First-principles data

holmium mononitride (Fm3̄m, cubic); r2SCAN (remark: 4f levels left out); computed band gap Eg 0.45 eV; vs experiment: HoN (Fm-3m): smallest direct gap 1.48 eV (film, optical spectroscopy)
RhAlLi₂O₄ (C2/m, monoclinic); HSE06; computed band gap Eg 3.68 eV
Pt₃PdS₄ (P4₂/m, tetragonal); HSE06; computed band gap Eg 1.26 eV
Be₂RbCN₃ (Cmcm, orthorhombic); HSE06; computed band gap Eg 2.44 eV
BiRb₅O₅ (P1, triclinic); HSE06; computed band gap Eg 2.66 eV
HgRb₂Te₂ (Ibam, orthorhombic); HSE06; computed band gap Eg 2.07 eV
BiTlO₂ (P4/nmm, tetragonal); HSE06; computed band gap Eg 0.00 eV
Rb2PdSe4 (C2/m); r2SCAN+rVV10; computed band gap Eg 0.83 eV
Pt₃S₂Br₂ (Immm, orthorhombic); HSE06+D3; computed band gap Eg 1.53 eV
PNH₃Br₃ (P1̄, triclinic); r2SCAN+D4; computed band gap Eg 3.20 eV
RhNiCr (P2₁/m, monoclinic); r2SCAN; computed band gap Eg 0.00 eV
RhEuSb (Pnma, orthorhombic); r2SCAN; computed band gap Eg 0.00 eV